When N substituting for O (next to 2 Pt) in Ca2PtO4 in Pbam (1 in 16) is calculated with HSE06, the calculated maximum bandgap in the neighbourhood of the Fermi energy is 2.197 eV, the calculated gap between the highest occupied and lowest unoccupied levels is 2.197 eV, the total magnetic moment per cell is 1 Bohr magnetons and the maximum local spin moment is 0.622 Bohr magnetons.
When a neutral fluorine monovacancy (V_{F}) in NiRhF6 in R-3, no. 148 (32-atom supercell) is calculated with HISS (remark: doubtful), the calculated maximum bandgap in the neighbourhood of the Fermi energy is 1.707 eV.
We ran HSE06 on In substituting for Pb (next to 6 Se) in Pb5Se2Te3 in C2/m (1 in 15) and found that its calculated maximum bandgap in the neighbourhood of the Fermi energy is 0.435 eV and its calculated gap between the highest occupied and lowest unoccupied levels is 0.000 eV.
We ran r2SCAN on a neutral selenium monovacancy (V_{Se}) (next to 2 Ba and 4 Ca) in ordered Ba0.75Ca0.25Se in P4/mmm, no. 123 (32-atom supercell) and found that its calculated maximum bandgap in the neighbourhood of the Fermi energy is 2.013 eV and its calculated gap between the highest occupied and lowest unoccupied levels is 0.000 eV.
When substitutional nitrogen on the oxygen site (N_{O}) (5-fold site) in Ca6TiO8 in Fm-3m, no. 225 (12.5% N doping) is calculated with LAK (remark: doubtful: the cells may be in different spin or electronic states, so their differences needn't come from the stated change), the calculated maximum bandgap in the neighbourhood of the Fermi energy is 1.652 eV and the calculated gap between the highest occupied and lowest unoccupied levels is 0.872 eV.
When substitutional magnesium on the lithium site (Mg_{Li}) in Li2SrSnSe4 in I-42m, no. 121 (1 of 8 replaced) is calculated with HSE06, the calculated maximum bandgap in the neighbourhood of the Fermi energy is 2.440 eV and the calculated gap between the highest occupied and lowest unoccupied levels is 0.000 eV.
We ran HSE06 on a neutral indium monovacancy (V_{In}) in InGa2Al3P6 in P3m1, no. 156 (48-atom supercell) (remark: doubtful: the moment doesn't fit the electron count, so bands are partly filled on this k-mesh) and found that its calculated maximum bandgap in the neighbourhood of the Fermi energy is 1.180 eV, its calculated gap between the highest occupied and lowest unoccupied levels is 0.000 eV, its total magnetic moment per cell is 1.5 Bohr magnetons and its maximum local spin moment is 0.339 Bohr magnetons.
We ran B3LYP on substitutional zinc on the copper site (Zn_{Cu}) in Cs4Cu2SbBi in Amm2, no. 38 (1 of 8 replaced) and found that its calculated maximum bandgap in the neighbourhood of the Fermi energy is 0.889 eV, its calculated gap between the highest occupied and lowest unoccupied levels is 0.658 eV, its total magnetic moment per cell is 1 Bohr magnetons and its maximum local spin moment is 0.067 Bohr magnetons.
When a neutral Pb vacancy (next to 2 S, 3 Se and 1 Te) in Pb6S2Se3Te in P-1 (36-atom cell) is calculated with HSE06, the calculated maximum bandgap in the neighbourhood of the Fermi energy is 1.019 eV and the calculated gap between the highest occupied and lowest unoccupied levels is 0.000 eV.
We ran HSE06 on substitutional tungsten on the silicon site (W_{Si}) in Bi2Si3O9 in P63/m, no. 176 (1 of 6 replaced) and found that its calculated maximum bandgap in the neighbourhood of the Fermi energy is 2.757 eV, its calculated gap between the highest occupied and lowest unoccupied levels is 2.147 eV and its total magnetic moment per cell is 2 Bohr magnetons.
When a neutral Cl interstitial in InSbCl6 in P312 (24-atom cell) is calculated with HSE06+D3(BJ), the calculated maximum bandgap in the neighbourhood of the Fermi energy is 1.864 eV, the calculated gap between the highest occupied and lowest unoccupied levels is 1.603 eV, the total magnetic moment per cell is 1 Bohr magnetons and the maximum local spin moment is 0.433 Bohr magnetons.
We ran vdW-DF2 on substitutional cobalt on the sulfur site (Co_{S}) in GaS in R-3m, no. 166 (1 of 14 replaced) (remark: doubtful) and found that its calculated maximum bandgap in the neighbourhood of the Fermi energy is 0.535 eV. Experimentally, GaS (3-layer polytype, R-3m) has a band gap of 2.55 eV (film, room-temperature photoluminescence).
We ran HSE06 on C substituting for Ge (site 2 of 8) in Ge2Si in P1 (1 in 16) and found that its calculated maximum bandgap in the neighbourhood of the Fermi energy is 0.334 eV and its calculated gap between the highest occupied and lowest unoccupied levels is 0.334 eV.
When ordered In0.875Al0.125Sb in P1, no. 1 is calculated with HSE06, the calculated maximum bandgap in the neighbourhood of the Fermi energy is 0.487 eV and the calculated gap between the highest occupied and lowest unoccupied levels is 0.487 eV.
When Ca2LaTaN4 in Pmn21, no. 31 is calculated with ωB97X, the calculated maximum bandgap in the neighbourhood of the Fermi energy is 7.814 eV and the calculated gap between the highest occupied and lowest unoccupied levels is 7.814 eV.
When substitutional bismuth on the yttrium site (Bi_{Y}) in scheelite-type YVO4 in I41/a, no. 88 (12.5% Bi doping) is calculated with r2SCAN, the calculated maximum bandgap in the neighbourhood of the Fermi energy is 2.845 eV and the calculated gap between the highest occupied and lowest unoccupied levels is 2.845 eV. Experimentally, undoped YVO4 (I41/amd) has a band gap of 3.8 eV.
When a neutral antimony monovacancy (V_{Sb}) (site 2 of 2) in ordered AlP0.125As0.625Sb0.25 in Pm, no. 6 (64-atom supercell) is calculated with HSE06, the calculated maximum bandgap in the neighbourhood of the Fermi energy is 0.774 eV, the calculated gap between the highest occupied and lowest unoccupied levels is 0.774 eV, the total magnetic moment per cell is 1 Bohr magnetons and the maximum local spin moment is 0.124 Bohr magnetons.
We ran HSE06+D3(BJ) on ordered Ga0.5Al0.5Te0.5Se0.5 in P3m1, no. 156 and found that its calculated maximum bandgap in the neighbourhood of the Fermi energy is 1.151 eV and its calculated gap between the highest occupied and lowest unoccupied levels is 1.151 eV.
When substitutional bromine on the chlorine site (Br_{Cl}) in ordered Ba2AsCl0.5I0.5 in P2/m, no. 10 (1 of 4 replaced) is calculated with AM05, the calculated maximum bandgap in the neighbourhood of the Fermi energy is 1.194 eV and the calculated gap between the highest occupied and lowest unoccupied levels is 1.194 eV.
When orpiment (As2S3) in P21/c, no. 14 is calculated with r²SCAN+D3(BJ)-ATM, the calculated maximum bandgap in the neighbourhood of the Fermi energy is 2.112 eV and the calculated gap between the highest occupied and lowest unoccupied levels is 2.112 eV. In the lab, it shows a band gap of 2.5 eV (monoclinic).
We ran N12 on a neutral Na vacancy in CsRbNa2S2 in P4mm (48-atom cell) (remark: doubtful: the moment doesn't fit the electron count, so bands are partly filled on this k-mesh) and found that its calculated maximum bandgap in the neighbourhood of the Fermi energy is 2.465 eV and its calculated gap between the highest occupied and lowest unoccupied levels is 0.000 eV.
We ran MGGAC on a neutral titanium monovacancy (V_{Ti}) (site 1 of 2) in NaLaTi2O6 in R3, no. 146 (40-atom supercell) and found that its calculated maximum bandgap in the neighbourhood of the Fermi energy is 1.843 eV and its calculated gap between the highest occupied and lowest unoccupied levels is 0.000 eV.
We ran DD-r²SCANH on neutral interstitial fluorine (F_{i}) in CsScHgF6 in P312, no. 149 (27-atom supercell) and found that its calculated maximum bandgap in the neighbourhood of the Fermi energy is 4.834 eV, its calculated gap between the highest occupied and lowest unoccupied levels is 4.039 eV, its total magnetic moment per cell is 1 Bohr magnetons and its maximum local spin moment is 0.621 Bohr magnetons.
We ran r²SCANh on SrCaNI in P63mc, no. 186 and found that its calculated maximum bandgap in the neighbourhood of the Fermi energy is 3.196 eV and its calculated gap between the highest occupied and lowest unoccupied levels is 3.196 eV.